Calculated properties

| compound | symmetry | lab value | theory | volume [Å³/atom] |
|---|---|---|---|---|
| full-Heusler Ni2ZrSn | - | volume = 15.45 Å³/atom (diffraction) | r2SCAN meta-GGA | 15.4 |
| Mg2Cd14TeS15 | P4/mmm | - | r2SCAN meta-GGA | 20.5 |
| W24Mo3TcGeAs | P4mm | - | r2SCAN meta-GGA | 15.8 |
| CsTiO(OH)3 | R-3m | - | HSEsol | 14.7 |
| AgBeAuO4 | P4/nmm | - | r2SCAN+rVV10 | 11.9 |
| Tl3VO4 | I-43m | - | DFT-LDA | 17.6 |
| BaTiN2 | Cmce | - | r2SCAN meta-GGA | 17.8 |
| La4FeIr5 | C2 | - | r2SCAN meta-GGA | 21.8 |
| Be4ThN4 | P4/nbm | - | r2SCAN meta-GGA | 9.3 |
| OsGe2 | C2/m | - | DFT-LDA | 15.2 |
| W3FeRu2C | Fd-3m | - | r2SCAN meta-GGA | 13.1 |
| K2InCr2HfSe8 | C2/m | - | r2SCAN meta-GGA | 28.1 |
| (NH4)6Tl3Mg8RuF27 | R-3 | - | HSE06 hybrid DFT | 9.0 |
| K2BiTeS | P-1 | - | r2SCAN+rVV10 | 36.7 |
| ZrNbSe | P4/nmm | - | r2SCAN+rVV10 | 20.1 |
| Rh2ZnIn | Fm-3m | - | r2SCAN+rVV10 | 14.7 |
| Ta9In3N4 | P-31m | - | r2SCAN meta-GGA | 15.3 |
| MoGaAl | I41/amd | - | HSE06 hybrid DFT | 14.9 |
| CuSbTe | P3m1 | - | revTPSS | 24.9 |
| Cu6Al19Se32 | Cm | - | r2SCAN meta-GGA | 23.5 |
| Ta8W6Mo2PtC8N7 | P-6m2 | - | DFT (PBEsol) | 10.8 |
| LiSb(BO3)2 | R-3 | - | HSE06 hybrid DFT | 9.7 |
| La10C2O3N5 | C2/m | - | r2SCAN+rVV10 | 18.5 |
| MgCo2N2 | P-3m1 | - | r2SCAN meta-GGA | 9.1 |